First-principles data

Within r2SCANh, LuIn2GaO6 [R3] is found to have a calculated smallest direct gap of 3.442 eV.
orthorhombic Zr3HfO8 [Amm2] was studied in HSE06@PBE, where its calculated smallest direct gap equals 6.225 eV.
Within PBEsol, CdMg3STe3 [Pmm2] is found to have a calculated smallest direct gap of 1.311 eV.
tetragonal Mg2SnSiN4 [I-4] (ε_[100] = +1.5%, uniaxial) was studied in HSE06@PBE, where its calculated smallest direct gap equals 3.782 eV.
tetragonal Cs2BaSnI6 [P4/m] ((001) biaxial strain, ε = -0.5%) was studied in vdW-DF-C09, where its calculated smallest direct gap equals 1.538 eV.
trigonal GeSi3O8 [P3] ((0001) biaxial strain, ε = -1.5%) was studied in r2SCAN+D3(BJ), where its calculated smallest direct gap equals 5.622 eV.
monoclinic Cd3In2GeO8 [Cm] was studied in HSE06@PBE, where its calculated smallest direct gap equals 1.511 eV.
trigonal GaAl2N3 [P3m1] ((0001) biaxial strain, ε = +0.5%) was studied in PBEsol, where its calculated smallest direct gap equals 2.893 eV. When GaAl2N3 (alloy, P63mc) is measured, the band gap is 4.87 eV (film, optical transmittance and reflectance).